First-principles data

orthorhombic strontium stannate (space group Pnma), zirconium atom occupying a tin lattice site, 1 in 8 | sX-LDA | calculated largest gap near EF 3.894 eV | calculated E_LUMO − E_HOMO 3.894 eV [experiment: undoped SrSnO3 (Pnma): band gap = 4.1 eV]
InAlNSb (space group P3m1), neutral antisite aluminum on the indium sublattice, 36-atom cell, from the pure elements | GGA-PBEsol | formation energy -1.1 eV
ordered Ba0.5Sr0.5SeO4 (space group R-3), nitrogen atom occupying an oxygen lattice site (4-fold site), 12.5% N | GGA-PBEsol | net spin magnetisation per cell 1 μB | max. atomic spin moment ms 0.580 μB
TaW2Mo (space group P4mm), (110) surface plane, 6.7 Å film | WC | work function Φ 5.0 eV
HgZnSTe (space group Cm) | GGA-PBEsol | highest zone-center phonon frequency of the computed cell 254.9 1/cm
TaMo2C (space group P6_3/mmc), (11-20) surface plane, 6.0 Å film | GGA-PBEsol (remark: doubtful: the cells may differ in a second way, such as a distortion that only some of them made, so their differences needn't come from the stated change) | work function Φ 3.9 eV
MgAl2Se4 (space group I-42m) | TM | formation energy from the elements -0.9 eV per atom
KNaO (space group Cmmm) | GW (G0W0 from r2SCAN) | calculated energy band gap 2.1 eV
IrB (iridium monoboride), (11-20) thin film, about 14 Å thick, with Ru for the outermost Ir | HSE | work function Φ 4.6 eV
Ca2Ni3AgSb4 (space group P-4m2) | HSE | DOS within ~0.4 eV of EF 0.359 states/eV per atom
Sr7Pd2Ag2 (space group Imm2) | r²SCAN | a-axis lattice constant 4.407 Å | b lattice parameter 16.78 Å | unit cell dimension c 10.36 Å
YCoAl5 (space group P4/mmm) | LDA (remark: doubtful: it includes the strain energy of another functional's geometry) | formation energy from the elements -0.5 eV per atom
La2Cu2O5 (space group Pbam), yttrium atom occupying a lanthanum lattice site, 1 in 8 | GGA-PBEsol | substitution energy E_sub 0.1 eV
Ni7B3 (space group P63mc), neutral Ni vacancy (site 3 of 3), 40-atom cell | r2SCAN-L | DOS within ~0.4 eV of EF 0.585 states/eV per atom
beta-hafnium molybdate (space group C2/c), zirconium atom occupying a hafnium lattice site, 1 in 4 | GGA-PBEsol | calculated largest gap near EF 2.934 eV | calculated E_LUMO − E_HOMO 2.934 eV
Ti2ZrMoC4 (space group R3m) | PET-OMAD-S (machine-learned potential) | lowest zone-center optical phonon frequency (negative if imaginary) 128.5 1/cm
TiPdNi4 (space group F-43m), gold atom occupying a palladium lattice site, 1 in 4 | LDA | DOS within ~0.4 eV of EF 1.061 states/eV per atom
CaPb2Br6, Te substituting for Br (next to 3 Pb) in a sheet, 1 in 18 | HISS (remark: doubtful) | E_vac − E_CBM 5.9 eV
ZrCoCu2 (space group I4/mmm) | EAM (force field) (remark: doubtful: it relaxed to a cell whose proportions differ from the given one's by over 8%) | incompressibility 134 GPa
Ba2AuInO4 (space group P4/mmm), mercury atom occupying a gold lattice site, 1 in 4 | optB86b-vdW | net spin magnetisation per cell 0.926 μB | max. atomic spin moment ms 0.176 μB
PbHfO3 (lead hafnate) (space group Ima2), neutral lead vacancy, 30-atom cell, from the pure elements | r²SCAN | formation energy 4.2 eV
Zr3Ti3CoSe2 (space group P-62m) | MACE-MPA-0 (machine-learned potential) | incompressibility 145 GPa
ScZr4N4 (space group I4/m), oxygen atom occupying a nitrogen lattice site, 1 in 16 | SevenNet-l3i5 (machine-learned potential) | substitution energy E_sub -1.6 eV
La3N2S (space group P-3m1), (11-20) surface plane, 5.7 Å film | optB88-vdW | calculated energy band gap 0.0 eV
Co4Ni (space group Immm), (010) surface plane, 7.0 Å film | r²SCAN | magnetization M 1.6 Bohr magnetons per atom
Cd6SSe5 (space group P31m), neutral oxygen in an interstitial position, 36-atom cell | HSE | calculated largest gap near EF 1.594 eV | calculated E_LUMO − E_HOMO 1.594 eV
FePt9Ga2 (space group P4/mmm), indium atom occupying a gallium lattice site, 1 in 8 | GGA-PBEsol (remark: not the ground state) | DOS within ~0.4 eV of EF 0.706 states/eV per atom | near-EF spin polarization -1.56 % | net spin magnetisation per cell 18.75 μB | max. atomic spin moment ms 3.381 μB
NaMnO4 (space group P21/c), neutral Na vacancy, 24-atom cell | GGA-PBEsol | calculated largest gap near EF 1.750 eV | calculated E_LUMO − E_HOMO 0.037 eV
YCuAs2 (space group I4/mmm), (100) surface plane, 9.6 Å film | GGA-PBEsol | work function Φ 4.3 eV
YScInN3 (space group P4/nmm), (100) surface plane, 9.9 Å film | MS0 | E_vac − E_CBM 3.0 eV
Cr4N (space group Fdd2), (110) surface plane, 9.4 Å film | HSE | calculated energy band gap 0.0 eV
calcium metagermanate wollastonite, gold atom occupying a germanium lattice site (site 2 of 3), 1 in 6 | r2SCAN0 | calculated E_LUMO − E_HOMO 3.523 eV | net spin magnetisation per cell 1 μB | max. atomic spin moment ms 0.738 μB